DFT results

r²SCAN+SOC run on Ni2AuSn (Ama2, no. 40), at 4 GPa finished: density of electronic states g(E) within roughly 0.2 eV on either side of the Fermi level = 0.612 states/eV per atom
HSE06+D3 run on CuAs2O6 (P-1, no. 2), uniaxially strained by -0.8% along [010] finished: lattice parameter a = 4.692 Å, b = 5.064 Å, cell length c = 5.439 Å, mass per unit volume = 4.054 g/cc, average nearest-neighbour interatomic distance = 1.730 Å, shortest Cu–neighbor distance in the first coordination shell = 1.890 Å
GGA-PBEsol run on sodium tantalum oxide (NaTaO3) (Cmcm, no. 63) finished: ΔEf = -2.73 eV per atom; vs expt.: NaTaO3 (orthorhombic perovskite, Pnma): formation enthalpy -1378 kJ/mol (powder, 298 K, oxide melt solution calorimetry with thermochemical cycle)
PBEsol+D3 run on C9H7N3OTe (P-1, no. 2) finished: hole effective mass mh* harmonically averaged over directions = 2.368 mₑ
rVV10 run on C34H20F4O2 (P-1, no. 2), at 3 GPa finished: calculated band gap Eg = 0.91 eV
DFT-LDA run on krypton (Kr) (P63/mmc, no. 194), at 1.5 GPa finished: electron band mass = 0.36 mₑ; vs expt.: Kr (solid, Fm-3m) at ambient pressure: electron mass 0.5 m_e (from Wannier series of methyl iodide impurity, impurity absorption spectra)
MACE-MPA-0 (machine-learned potential) run on PdSi4 (Ccce, no. 68) (remark: doubtful: it relaxed to a cell whose proportions differ from the given one's by over 8%) finished: ΔEf = 0.01 eV per atom
DFT-LDA run on mercury(II) chloride (HgCl2) (Cmc21, no. 36) (remark: doubtful) finished: hole effective mass mh* harmonically averaged over directions = 3.048 mₑ
SevenNet-l3i5 (machine-learned potential) run on AlIn2N2P (Imm2, no. 44) finished: ΔEf = -0.27 eV per atom
MACE-MPA-0 (machine-learned potential) run on Nb3GeO6 (P6322, no. 182) (remark: without LO-TO splitting) finished: top zone-centre optical mode = 594 cm⁻¹
BLYP run on SrLuF5 (C2/c) finished: electron band mass = 0.59 mₑ
rSCAN run on AgHS (Aem2, no. 39) finished: hole effective mass mh* harmonically averaged over directions = 0.526 mₑ